Simulation summary

Calculations on C4In3S4Sc5 (space group Cm) with PET-OMat-S (machine-learned potential) yield an average volume per atom of 16.0 Å^3/atom.

With DFT-PBEsol, we obtain for Li2PbI4 (space group P-1) an average volume per atom of 33.6 Å^3/atom.

Calculations on Ni4Pd3Pt (space group I4/mmm) with DFT-r2SCAN yield an average volume per atom of 13.0 Å^3/atom.

Calculations on BaBiCa2PbSSb (space group I4mm) with MACE-MPA-0 (machine-learned potential) yield an average volume per atom of 34.7 Å^3/atom.

Calculations on KLiO (space group Cmce) with DFT-HSE06 yield an average volume per atom of 14.7 Å^3/atom.

With DFT-HSE06, we obtain for potassium nitrite (KNO2) (space group P2_1/c) an average volume per atom of 18.7 Å^3/atom. When KNO2 (Cm) is measured, the volume is 18.41 Å³/atom (diffraction).

With r2SCAN+rVV10, we obtain for Al5BN6 (space group P-62m) an average volume per atom of 11.8 Å^3/atom.

Calculations on AlCu5Pt4 (space group P-1) with EAM (force field) yield an average volume per atom of 12.9 Å^3/atom.

With DFT-PBEsol, we obtain for Ir2Sc4Zn (space group C2/m) an average volume per atom of 18.5 Å^3/atom.

Calculations on AlGaO4Zn (space group Imma) with vdW-DF-cx yield an average volume per atom of 10.2 Å^3/atom.

With optPBE-vdW, we obtain for C2ClFLa2N4 (space group Pm) an average volume per atom of 15.5 Å^3/atom.

With SevenNet-0 (machine-learned potential), we obtain for Mo4Pd4TiV3 (space group I4mm) an average volume per atom of 15.0 Å^3/atom.

With DFT-PBEsol, we obtain for Ca2Cu2Ga (space group Immm) an average volume per atom of 20.0 Å^3/atom.

Calculations on Bi2MgTe4 (space group R-3m) with r2SCAN+rVV10 yield an average volume per atom of 32.5 Å^3/atom.

Calculations on CsI3Yb (space group Pnma) with MACE-MPA-0 (machine-learned potential) yield an average volume per atom of 46.8 Å^3/atom.

With DFT-PBEsol, we obtain for NiRu3Y4 (space group I4/mmm) an average volume per atom of 18.8 Å^3/atom.